Computed values

## rhombohedral RbNaLu2O4 (R-3m)
r²SCAN+rVV10 results
net magnetization: 0.00 μ_B/atom

## hexagonal ZrRu6P4 (P-6m2)
r²SCAN results
shear modulus G: 105 GPa
modulus of elasticity in tension: 279 GPa

## alpha-SnSe (Pnma)
r²SCAN results
average volume per atom: 28.3 Å³/atom
observed: SnSe (Fm-3m): volume = 27.27 Å³/atom (diffraction)

## rhombohedral KLaSe2 (R-3m)
DD-r²SCANH with spin-orbit coupling results
computed electronic band gap: 3.54 eV

## GdPdAl2 (Cmcm)
r²SCAN results
average volume per atom: 19.2 Å³/atom

## UAsSe (P4/nmm)
GGA-PBE results
net magnetization: 0.81 μ_B/atom
observed: saturation moment per atom = 0.43 μB (4.2 K, spontaneous moment from easy-axis magnetisation)

## ScTiFe3Al (P63mc)
r²SCAN results
net magnetization: 0.64 μ_B/atom

## orthorhombic Na2ThF6 (Immm)
HSE results
computed electronic band gap: 8.82 eV